{"formula": "Fe6Co", "sg": "R-3m, No. 166", "case": "under an applied pressure of 4.5 GPa", "xc": "PBEsol+DMFT", "max. long-lived d moment (PM state) [Bohr magnetons]": 1.810, "max. instantaneous d moment [Bohr magnetons]": 2.353}
{"formula": "WCr2PtC", "sg": "P4/mmm, No. 123", "case": "with the lattice vectors of WCr2PtN", "xc": "SCAN", "mean density of states in a window of roughly ±0.4 eV centred on EF [states/eV per atom]": 0.555, "maximum local spin moment [Bohr magnetons]": 2.039}
{"formula": "Lu2InGa2N5", "sg": "I4mm, No. 107", "xc": "r²SCAN", "strong optical absorption onset E_onset at 10 μm⁻¹ [eV]": 2.951, "R at 589 nm [%]": 26.63, "refractive index at a wavelength of 589 nm": 3.100, "refractive index at a wavelength of 193 nm": 2.191, "optical constant k at λ = 193 nm": 1.671}
{"formula": "C4H10Se", "sg": "P1, No. 1", "case": "(010) in-plane biaxial strain of +1.5%", "xc": "HSE06+D3", "computed direct band gap [eV]": 4.826, "direction-averaged hole mass mh (harmonic mean) [mₑ]": 4.029, "ΔE vs. the undeformed cell [meV per atom]": 0.147, "⟨σ∥⟩ (tension positive) [GPa]": 0.048}
{"formula": "AgMnO2", "sg": "P-1, No. 2", "xc": "LDA+U", "total magnetic moment per atom [Bohr magnetons per atom]": 0.00}
{"formula": "Ti2FeNi9", "sg": "P4/mmm, No. 123", "xc": "HISS", "computed band gap [eV]": 0.00}
{"formula": "α-BiFeO3", "case": "under biaxial strain of +2% in the (11-20) plane, other dimensions fixed", "xc": "HISS", "remark": "doubtful: the k-points may have missed a band edge, or a crossing of bands", "computed band gap [eV]": 4.37}
{"formula": "SnGe2STe2", "sg": "P-3m1, No. 164", "case": "under an applied pressure of 1 GPa", "xc": "HSE", "computed band gap [eV]": 0.00}
{"formula": "AgAuAl", "sg": "Amm2, No. 38", "xc": "PET-OMat-S (machine-learned potential)", "E_form [eV/atom]": -0.22}
{"formula": "Si2BiO3", "sg": "Cmcm, No. 63", "xc": "TPSS", "mean density of states in a window of roughly ±0.4 eV centred on EF [states/eV per atom]": 0.250}
{"formula": "BaMgAsH", "sg": "P4/nmm", "xc": "PBEsol+D3", "bulk elastic modulus [GPa]": 40}
{"formula": "KAlSTe", "sg": "I212121", "xc": "PET-OMat-S (machine-learned potential)", "E_form [eV/atom]": -1.00}
{"formula": "Ga3AlSe3S", "sg": "P3m1", "xc": "LDA", "remark": "doubtful: it includes the strain energy of another functional's geometry", "E_form [eV/atom]": -0.62}
{"formula": "NaBiTi2O6", "sg": "R3, No. 146", "case": "(0001) in-plane biaxial strain of +1.2%", "xc": "mBJ", "computed direct band gap [eV]": 3.468, "expt.": "unstrained Na0.5Bi0.5TiO3 (alloy, R3c): optical gap 3.03 eV (ceramic, UV-visible)"}
{"formula": "Ag2AuSn4", "sg": "C2/m", "xc": "GGA-PBEsol", "θD from the mean sound velocity [K]": 158.6}
{"formula": "TlSbF6", "sg": "R-3m, No. 166", "case": "starting from the C2/m structure", "xc": "HSE", "θD from the mean sound velocity [K]": 131.7}
{"formula": "monoclinic AlNbO4", "sg": "C2/m, No. 12", "case": "under uniaxial strain of +1.6% in the [010] direction, other dimensions fixed", "xc": "AM05", "computed band gap [eV]": 3.44}
{"formula": "LaGaOSe2", "sg": "P4/nmm, No. 129", "xc": "MACE-MPA-0 (machine-learned potential)", "E_form [eV/atom]": -1.84}
{"formula": "SrTa2O6", "sg": "P-31m, No. 162", "case": "(10-10) in-plane biaxial strain of -1.2%", "xc": "MS0", "remark": "doubtful", "me* [mₑ]": 1.66}
{"formula": "Cr2AgS4", "sg": "Fd-3m, No. 227", "case": "parallel spins", "xc": "HSE", "computed band gap [eV]": 0.00}
{"formula": "B2 FeSi", "case": "-1.5% axial strain in the [001] direction", "xc": "HSE", "computed band gap [eV]": 0.00, "expt.": "unstrained FeSi (ε, B20, P213): band gap 0.06 eV"}
{"formula": "Pt3Ir2Al", "sg": "Cmmm, No. 65", "xc": "HISS", "average volume per atom [Å3/atom]": 14.3}
{"formula": "Au2GeO3", "sg": "Cc", "xc": "GGA-PBEsol", "me* [mₑ]": 0.70}
{"formula": "1T-TaS2", "sg": "P-3m1", "xc": "rev-vdW-DF2", "mean density of states in a window of roughly ±0.2 eV centred on EF [states/eV per atom]": 0.493, "Fermi velocity averaged over the Fermi surface [10⁵ m/s]": 5.329}
{"formula": "AlYMg2", "sg": "Fm-3m, No. 225", "xc": "GGA-PBEsol", "average volume per atom [Å3/atom]": 21.5}
{"formula": "MgScNO", "sg": "Pbcm, No. 57", "case": "under an applied pressure of 4.5 GPa", "xc": "GGA-PBEsol", "me* [mₑ]": 0.60}
{"formula": "TaNbCo4", "sg": "P63mc", "xc": "PBEsol+DMFT", "max. long-lived d moment (PM state) [Bohr magnetons]": 0.368, "max. instantaneous d moment [Bohr magnetons]": 1.757, "m*/m_band": 1.467}
{"formula": "AuFeClBr3", "sg": "P1", "xc": "r2SCANh", "maximum local spin moment [Bohr magnetons]": 3.915}
{"formula": "Lu2TaNbO8", "sg": "P2", "xc": "GGA-PBEsol", "E_form [eV/atom]": -3.24}
{"formula": "Mg3P2", "sg": "C2/m", "xc": "r²SCAN", "average volume per atom [Å3/atom]": 19.9, "expt.": "Mg3P2 (Pn-3m): volume 20.75 Å³/atom (diffraction)"}
{"formula": "CdSiP2", "sg": "I-42d, No. 122", "case": "(001) in-plane biaxial strain of +0.75%", "xc": "RS-DDH", "computed direct band gap [eV]": 1.869, "expt.": "unstrained CdSiP2 (I-42d): smallest direct gap 2.65 eV (298 K)"}
{"formula": "HgSnSTe", "sg": "R3m, No. 160", "xc": "r²SCAN", "average volume per atom [Å3/atom]": 26.3}